DFT results

Ti2TaZn [P4/mmm] was studied in PET-OMat-S (machine-learned potential), where its formation enthalpy equals -0.09 eV per atom. Sc6Co3InGa2 [Cmmm] was studied in DFT (PBEsol), where its formation enthalpy equals -0.48 eV per atom. Within r2SCAN+SOC, PdSnTe4 [C2/m] (remark: doubtful: it includes the strain energy of another functional's geometry) is found to have a formation enthalpy of -0.23 eV per atom. Sc2GaAl2N5 [R3m] was studied in DFT (r2SCAN), where its formation enthalpy equals -1.41 eV per atom. In3Al2N2As3 [R3m] was studied in DFT (LDA) (remark: doubtful: it includes the strain energy of another functional's geometry), where its formation enthalpy equals -0.22 eV per atom. SrNiSnGe2 [I4mm] was studied in MACE-MPA-0 (machine-learned potential), where its formation enthalpy equals -0.43 eV per atom. HfZrPt4Ni2 [I4/mmm] was studied in PET-OMat-S (machine-learned potential), where its formation enthalpy equals -0.91 eV per atom. LaLuY2O6 [Pm] was studied in DFT (r2SCAN), where its formation enthalpy equals -3.76 eV per atom. Within RPA@r2SCAN, CsNaH4N2 [Pm] (remark: doubtful: it includes the strain energy of another functional's geometry) is found to have a formation enthalpy of -0.31 eV per atom. ordered Si0.25Ge0.75 [Cmcm] was studied in DFT (PBEsol), where its formation enthalpy equals 0.01 eV per atom. Within PET-OMat-S (machine-learned potential), ZrRh2Au [P4/mmm] is found to have a formation enthalpy of -0.69 eV per atom. Within DFT (r2SCAN), In3Ga2N5 [Imm2] is found to have a formation enthalpy of -0.27 eV per atom. Within r2SCAN+rVV10, PbZnS2 [Pmn21] is found to have a formation enthalpy of -0.68 eV per atom. TaNi2Si2 [I4/mmm] was studied in AM05, where its formation enthalpy equals -0.61 eV per atom. Ca2IrNi [R3m] was studied in rVV10, where its formation enthalpy equals -0.27 eV per atom. Hg2Ge2N3As [C2] was studied in hybrid DFT (HSE06), where its formation enthalpy equals 0.39 eV per atom. Within AM05, CuAu-ordered CuInS2 [P-4m2] (remark: doubtful: it includes the strain energy of another functional's geometry) is found to have a formation enthalpy of -0.45 eV per atom. When CuInS2 (I-42d) is measured, the formation enthalpy is -221.7 kJ/mol. Within vdW-DF3-opt2, ZrHfSe2Te2 [P2/m] is found to have a formation enthalpy of -1.10 eV per atom. BaSr2In [I4/mmm] was studied in r2SCAN+SOC, where its formation enthalpy equals -0.29 eV per atom. Within DFT (PBEsol), In2PBi [I-42d] is found to have a formation enthalpy of -0.04 eV per atom. CsBaBr3 [R-3c] was studied in DFT (r2SCAN), where its formation enthalpy equals -2.41 eV per atom. FrKTiCl6 [F-43m] was studied in hybrid DFT (HSE06), where its formation enthalpy equals -1.95 eV per atom. Within r2SCAN+SOC, Cd2ScPd2 [C2/m] is found to have a formation enthalpy of -0.58 eV per atom. Within r2SCAN+D4, ordered Ga0.6Al0.4Sb [C2] is found to have a formation enthalpy of -0.22 eV per atom. Ti6Zn2As [P-62m] was studied in DFT (PBEsol), where its formation enthalpy equals -0.37 eV per atom. MgPt2Ga [I4/mmm] was studied in SCAN+rVV10, where its formation enthalpy equals -0.90 eV per atom. Within DFT (r2SCAN), Hf2CN4 [P-3m1] is found to have a formation enthalpy of -1.31 eV per atom. Within vdW-DF3-opt1, Ge2AsPSe2 [P-1] is found to have a formation enthalpy of -0.07 eV per atom. Mg3ZrPt4 [Im-3m] was studied in MS-PBEl (remark: doubtful: it includes the strain energy of another functional's geometry), where its formation enthalpy equals -0.87 eV per atom. Au3Sn6BiSb2 [C2/m] was studied in optB86b-vdW (remark: doubtful: it includes the strain energy of another functional's geometry), where its formation enthalpy equals -0.10 eV per atom. Within MS1, PNO [P32] is found to have a formation enthalpy of -1.19 eV per atom. As measured, PNO (alloy, I-42d) has a formation enthalpy of -371.7 kJ/mol (298 K, high-temperature solution calorimetry in sodium molybdate melt). AlPd2Cu [Fm-3m] was studied in RPA@r2SCAN, where its formation enthalpy equals -0.65 eV per atom.